{"compound": "EuGe₃Ni", "space_group": "I4mm", "method": "DFT-PBEsol", "net magnetic moment μ [μB/atom]": 1.34, "observed": "saturation moment per atom = 1.4 μB (BaNiSn3-type tetragonal, single crystal, in a saturating field, 1.8 K, single-crystal magnetisation)"}
{"compound": "Co₂MoNiSi₅", "space_group": "Cm", "system": "under uniaxial strain of -0.5% in the [001] direction", "method": "DFT-PBEsol", "cell volume per atom [Å3/atom]": 13.1}
{"compound": "O₄Rb₂U", "space_group": "I4/mmm", "method": "DFT-HSE06", "computed bandgap [eV]": 3.83}
{"compound": "V2Se3", "space_group": "P-31c", "system": "on the lattice of Cr2Se3", "method": "DFT-r2SCAN", "density of states within about 0.4 eV of the Fermi energy [states/eV per atom]": 0.625, "degree of spin polarisation around E_F [%]": 98.76, "maximum site-projected spin moment [μ_B]": 2.083}